Computed values

Li3ZnSn in R3m, uniaxial [0001] strain of +2.4%
functional: DFT (PBE)
mean transverse normal strain: -0.132 %

rhombohedral Al4C3 in R-3m, +2.4% biaxial strain in the (11-20) plane
functional: DFT (r2SCAN)
reciprocal of the direction-averaged inverse hole effective mass: 0.660 m0

NiZn3 in Pm-3m
functional: PET-OMat-S (machine-learned potential)
polycrystalline shear modulus in the Voigt-Reuss-Hill approximation: 33.82 GPa
Hill Young's modulus EH: 92.10 GPa
c11: 127.2 GPa
c12: 103.0 GPa
c44: 65.26 GPa
Poisson's ratio νH in the Hill approximation: 0.362

SnSi in I212121
functional: PET-OMat-S (machine-learned potential)
average volume per atom: 27.6 Å³ per atom

Cs2Sn4Cl5Br5 in Cm
functional: DFT (PBE)
theoretical minimum direct energy gap: 3.053 eV

Al3P2As in C222, +0.8% biaxial strain in the (001) plane
functional: DFT (PBEsol)
longest Al bond length in the first coordination shell: 2.446 Å
strain perpendicular to the (001) plane: -0.831 %

tantalum disulfide, two-dimensional structure, isotropic in-plane strain of +2%
functional: DFT (PBE)
D(E) averaged from about 0.2 eV below to about 0.2 eV above EF: 0.815 states/eV per atom
E_strained − E_unstrained: 12.57 meV per atom
mean in-plane 2D stress (positive = tensile): 2.925 N/m

FeB in Pnma, +2.4% uniaxial strain along [010]
functional: MACE-MPA-0 (machine-learned potential)
average volume per atom: 7.9 Å³ per atom
expt.: unstrained FeB (Pnma): volume 8.23 Å³/atom (300 K, diffraction)

wurtzite SiGe, uniaxial [11-20] strain of -1.2%
functional: DFT-LDA
theoretical minimum direct energy gap: 0.600 eV

MnFeNi6 in P4/mmm
functional: SevenNet-0 (machine-learned potential)
average volume per atom: 11.2 Å³ per atom

TiPtS2Se2 in P3m1
functional: optB88-vdW
remark: doubtful: it includes the strain energy of another functional's geometry
E_f: -0.91 eV/atom

Sn2SiGe3 in P3m1, ε_biax = +2% in the (0001) plane
functional: GFN1-xTB (tight binding)
E_strained − E_unstrained: 7.045 meV per atom
average in-plane stress (tensile positive): 2.107 GPa

Sn2GeSiO8 in Pmmm, -1% biaxial strain in the (100) plane
functional: DFT (r2SCAN)
average volume per atom: 10.3 Å³ per atom

VSn3S8 in P2/m
functional: DFT-LDA
net magnetic moment μ: 0.06 Bohr magnetons per atom

BaSrTi2O6 in Cm, +4.5% shear strain between [100] and [010]
functional: DFT (r2SCAN)
electron band mass: 0.68 m0

ZnPtSe2 in P-3m1
functional: DFT (PBE)
theoretical energy band gap: 0.00 eV